{"compound": "Ca₂PbBr₆", "space_group": "C2/m, No. 12", "system": "ε_biax = +2.4% in the (001) plane", "method": "RS-DDH+SOC", "theoretical minimum direct band gap [eV]": 4.655}
{"compound": "ZB InP", "system": "shear strain of +1.8% between the [001] and [110] directions", "method": "TM", "theoretical minimum direct band gap [eV]": 0.802, "observed": "unstrained InP (zinc blende, F-43m): band gap = 1.34 eV (300 K)"}
{"compound": "orthorhombic GeSe", "system": "-1.5% biaxial strain parallel to (001), zero out-of-plane strain", "method": "DD-r2SCANH", "theoretical minimum direct band gap [eV]": 1.279, "observed": "unstrained GeSe (orthorhombic layered, Pnma): smallest direct gap = 1.21 eV (300 K, photoreflectance)"}
{"compound": "Tl₂HgSiSe₄", "space_group": "I4̄2m, No. 121", "system": "ε_biax = -1.5% in the (100) plane", "method": "TASK", "theoretical minimum direct band gap [eV]": 1.892}
{"compound": "Cs2NaTa3O9", "space_group": "P-3m1", "method": "optB86b-vdW", "theoretical minimum direct band gap [eV]": 2.029}
{"compound": "SrCa₃Te₂S₂", "space_group": "Cmmm, No. 65", "system": "+1.5% biaxial strain parallel to (001), zero out-of-plane strain", "method": "HSE06 hybrid DFT", "theoretical minimum direct band gap [eV]": 2.766}
{"compound": "SbN₉", "space_group": "R3̄, No. 148", "system": "at a pressure of 6 GPa", "method": "HSE06+D3(BJ)", "theoretical minimum direct band gap [eV]": 3.093}
{"compound": "Sr₂ScSbO₆", "space_group": "I4/m, No. 87", "method": "HISS+SOC", "theoretical minimum direct band gap [eV]": 6.664}
{"compound": "InAlP₂", "space_group": "I4̄2d, No. 122", "system": "ε_biax = +3% in the (001) plane", "method": "HISS+SOC", "theoretical minimum direct band gap [eV]": 2.253, "strain energy [meV/atom]": 15.19, "mean biaxial stress (tension positive) [GPa]": 3.500, "observed": "Al0.5In0.5P (alloy, F-43m): smallest direct gap = 2.61 eV (film, 6e+17 carriers per cm³, p-type cladding layer in laser structure, photoreflectance)"}
{"compound": "RbLiSe", "space_group": "P4/nmm, No. 129", "method": "HSE06 hybrid DFT", "theoretical minimum direct band gap [eV]": 3.370}
{"compound": "PbPO₂Br", "space_group": "I4mm, No. 107", "method": "HSE06 hybrid DFT", "theoretical minimum direct band gap [eV]": 1.978}
{"compound": "InAl₂P₂Sb", "space_group": "I4̄m2, No. 119", "method": "r2SCANh", "theoretical minimum direct band gap [eV]": 1.801}
{"compound": "wurtzite-stannite Cu₂ZnSiS₄", "system": "at a pressure of 10 GPa", "method": "HSE06 hybrid DFT", "theoretical minimum direct band gap [eV]": 3.097, "observed": "Cu2ZnSiS4 (wurtz-stannite, Pmn21) at ambient pressure: smallest direct gap = 3.39 eV (single crystal, E perpendicular to c, extrapolated to 0 K, piezoreflectance)"}
{"compound": "BeZnGe₂As₄", "space_group": "I4̄, No. 82", "system": "uniaxial strain ε = +1% along [110]", "method": "HSE06 hybrid DFT", "theoretical minimum direct band gap [eV]": 1.523, "strain energy [meV/atom]": 0.828, "uniaxial stress (+ tensile, − compressive) [GPa]": 1.245}
{"compound": "MgCd₂Zn₂Se₅", "space_group": "R3m, No. 160", "method": "r2SCAN0", "theoretical minimum direct band gap [eV]": 2.942}
{"compound": "NaBeSb", "space_group": "P6₃/mmc, No. 194", "method": "HSE06 hybrid DFT", "theoretical minimum direct band gap [eV]": 2.118}